{"compound": "ordered Hf0.25Zr0.75O2", "space_group": "P-42m, No. 111", "system": "(110) plane strained biaxially by -3%", "method": "r2SCAN+D3(BJ)", "volume [Å³/atom]": 11}
{"compound": "Zr4Mo2ON", "space_group": "P-3m1", "method": "GGA-PBE", "volume [Å³/atom]": 16}
{"compound": "CoSe", "space_group": "P6_3/mmc, No. 194", "system": "-3.6% strain applied along the [0001] axis", "method": "PET-OMat-S (machine-learned potential)", "lowest optical phonon at the zone centre (negative if imaginary) [cm⁻¹]": 58.74}
{"compound": "chalcopyrite MgSiN2", "space_group": "I-42d", "method": "r²SCAN", "elastic constant C13 [GPa]": 161.1, "elastic constant C33 [GPa]": 212.7, "elastic constant C44 [GPa]": 182.4, "Poisson's ratio (Hill average)": 0.261, "longitudinal speed of sound in a polycrystal [km/s]": 10.23, "transverse speed of sound in a polycrystal [km/s]": 5.816, "experiment": "MgSiN2 (Pna21): Poisson's ratio = 0.246 (powder), longitudinal speed of sound = 10.33 km/s (polycrystal), transverse speed of sound = 5.99 km/s (polycrystal)"}
{"compound": "YIn3N4", "space_group": "C2/m, No. 12", "method": "PET-OMat-S (machine-learned potential)", "volume [Å³/atom]": 13}
{"compound": "TiW2NbO8", "space_group": "Pmmm, No. 47", "system": "+3% strain applied along the [010] axis", "method": "GGA-PBE", "density of states within about 0.4 eV of the Fermi level [states/eV per atom]": 0.472, "energy relative to the unstrained cell [meV/atom]": 14.34, "uniaxial stress, positive in tension [GPa]": 13.56}
{"compound": "Zn2GeS3", "space_group": "P3m1, No. 156", "method": "rSCAN", "remark": "doubtful: it includes the strain energy of another functional's geometry", "formation energy [eV/atom]": -0.6}
{"compound": "Au5Sn", "space_group": "R32", "system": "-3% uniaxial strain along [1-100]", "method": "SCAN", "density of states within about 0.2 eV of the Fermi level [states/eV per atom]": 0.266}
{"compound": "beta-CsCl", "method": "GW (G0W0 from PBE)", "calculated smallest direct gap [eV]": 7.687, "experiment": "CsCl (Pm-3m): band gap = 8.3 eV"}
{"compound": "15R-ZnS", "space_group": "R3m", "system": "-3.6% uniaxial strain along [11-20], other dimensions held", "method": "mBJ", "hole mass (harmonic mean over directions) [m_e]": 0.631, "experiment": "unstrained ZnS (phase not stated): hole mass = 0.59 m_e"}
{"compound": "VSe2", "space_group": "P-3m1, No. 164", "method": "r2SCAN+rVV10", "remark": "not the ground state", "density of states within about 0.2 eV of the Fermi level [states/eV per atom]": 0.421, "mean Fermi velocity [10⁵ m/s]": 2.670, "spin polarisation near the Fermi level [%]": 41.38, "largest spin moment on one atom [μB]": 1.155}
{"compound": "MnZnTe2", "space_group": "P-6m2, No. 187", "method": "GGA-PBEsol", "density of states within about 0.2 eV of the Fermi level [states/eV per atom]": 0.359, "mean Fermi velocity [10⁵ m/s]": 2.697, "spin polarisation near the Fermi level [%]": -2.12, "largest spin moment on one atom [μB]": 4.198}
{"compound": "Mg2SnGeO6", "space_group": "R3", "method": "GGA-PBE", "density [g/cm³]": 5.137, "mean distance to the nearest neighbour [Å]": 1.978, "lattice constant a [Å]": 5.180, "lattice constant c [Å]": 14.02, "mean distance from the Ge site to its 6 nearest neighbours [Å]": 1.951}
{"compound": "ordered PbZr0.5Ti0.5O3", "space_group": "Pmm2, No. 25", "method": "GGA-PBE", "remark": "doubtful", "hole mass (harmonic mean over directions) [m_e]": 0.574}
{"compound": "ZnO", "method": "r²SCAN", "calculated band gap [eV]": 1.2, "experiment": "band gap = 3.35 eV (hexagonal)"}
{"compound": "ZnGaAlO4", "space_group": "Imma, No. 74", "method": "LAK", "calculated smallest direct gap [eV]": 4.265}
{"compound": "CuAu-I ordered In0.5Ga0.5As", "system": "-1.5% strain applied along the [110] axis", "method": "AM05", "volume [Å³/atom]": 25}
{"compound": "PbGeMoO6", "space_group": "P312, No. 149", "method": "rVV10", "hole mass (harmonic mean over directions) [m_e]": 0.640}
{"compound": "NaCl-type SnS", "system": "(001) plane strained biaxially by +1%", "method": "GGA-PBEsol", "density [g/cm³]": 5.225, "mean distance to the nearest neighbour [Å]": 2.860, "shortest distance from S to its first shell of neighbours [Å]": 2.860, "longest distance from S to its first shell of neighbours [Å]": 2.894, "strain normal to the (001) plane [%]": -0.184, "experiment": "unstrained SnS (herzenbergite, Pnma): density = 5.22 g/cm³"}
{"compound": "GeTaCSn", "space_group": "P3m1, No. 156", "method": "GGA-PBE", "density of states within about 0.2 eV of the Fermi level [states/eV per atom]": 0.643}
{"compound": "Na4SrSe2F2", "space_group": "P4/mmm, No. 123", "method": "PBE+D3(BJ)", "mean electron effective mass [m_e]": 0.42}
{"compound": "ordered Cd0.75Zn0.25S0.75Se0.25", "space_group": "R3m, No. 160", "method": "PET-OMat-S+D3(BJ) (machine-learned potential)", "formation energy [eV/atom]": -0.7}
{"compound": "ZnSiN2", "space_group": "R3m, No. 160", "system": "(0001) plane strained biaxially by +0.5%", "method": "GW (G0W0 from PBE)", "calculated smallest direct gap [eV]": 1.718}
{"compound": "GeGa4Te7", "space_group": "P-3m1, No. 164", "system": "-1% strain applied along the [1-100] axis", "method": "rev-vdW-DF2", "volume [Å³/atom]": 27}
{"compound": "TiTaN2", "space_group": "P-3m1, No. 164", "method": "r²SCAN", "formation energy [eV/atom]": -1.4}
{"compound": "CoVTe4", "space_group": "Cmmm, No. 65", "method": "PW91", "formation energy [eV/atom]": 0.0}
{"compound": "ordered Ge0.75Si0.25", "space_group": "P-6m2, No. 187", "system": "+3% [0001] uniaxial strain, lateral dimensions fixed", "method": "r²SCAN", "remark": "without LO-TO splitting", "highest zone-center phonon frequency [cm-1]": 391}
{"compound": "Ag2Cu3InSn2", "space_group": "Pm, No. 6", "system": "(100) plane strained biaxially by +2%", "method": "PET-OMAD-S (machine-learned potential)", "energy relative to the unstrained cell [meV/atom]": 3.745, "mean in-plane stress, positive in tension [GPa]": 1.712}
{"compound": "Ba5As3H", "space_group": "P6_3/mcm, No. 193", "method": "LDA", "calculated band gap [eV]": 0.5}
{"compound": "MnCo2Pd", "space_group": "Pmm2, No. 25", "system": "same cell size and shape as MnCo2Ni", "method": "LDA", "density of states within about 0.2 eV of the Fermi level [states/eV per atom]": 1.623, "mean Fermi velocity [10⁵ m/s]": 1.834, "spin polarisation near the Fermi level [%]": 14.35, "largest spin moment on one atom [μB]": 1.469}
{"compound": "CdI2-type NiO2", "system": "(0001) plane strained biaxially by +0.75%", "method": "GW (G0W0 from PBE)", "calculated band gap [eV]": 1.5}
{"compound": "TaNbS5", "space_group": "Pmn21", "method": "GGA-PBE", "volume [Å³/atom]": 32}